DFT results

tungsten ditelluride (R3m), two-dimensional (2D) nanosheet, 1 monolayer by GLLB-SC -> calculated E_g^dir 1.394 eV
ordered AlTe0.5Se0.5 (R3m), two-dimensional (2D) nanosheet, 2-layer by hybrid DFT (HSE06) -> calculated E_g^dir 2.683 eV
thallium bismuth telluride, (11-20)-oriented film, ca. 11 Å thick, outermost bismuth exchanged for lutetium by DFT (PBE) -> calculated E_g^dir 0.785 eV
MgLiP (P-62m), (10-10) slab, t_film = 5.7 Å by DFT (PBEsol) -> calculated E_g^dir 0.384 eV
GeSSe (P3m1), sheet, 2 layers by hybrid DFT (HSE06) -> calculated E_g^dir 1.201 eV
α-sodium disulfide (P-62m), (10-10) slab, t_film = 11.1 Å by hybrid DFT (HSE06) -> calculated E_g^dir 2.252 eV
silver nitrite (Imm2), two-dimensional (2D) nanosheet, 1 monolayer by r²SCAN+D4 -> calculated E_g^dir 2.057 eV
alpha-germanium telluride (R3m), (11-20) slab, t_film = 10.4 Å by HSE06@PBE -> calculated E_g^dir 0.958 eV
CsAuO (Cmcm) by HSE06@PBE -> calculated E_g^dir 2.575 eV
zinc telluride, (110) slab, t_film = 19.3 Å by DFT (PBE) -> calculated E_g^dir 1.652 eV [measured: bulk ZnTe (F-43m): band gap = 2.39 eV (2 K)]
cadmium sulfide (P63/mmc), (10-10) slab, t_film = 9.9 Å by HSE06@PBE -> calculated E_g^dir 1.351 eV [measured: bulk CdS (wurtzite, P63mc): band gap = 2.42 eV (at Γ)]
Ga6P3Sb2As (C2), (100) slab, t_film = 18.4 Å by HSE06@PBE -> calculated E_g^dir 1.308 eV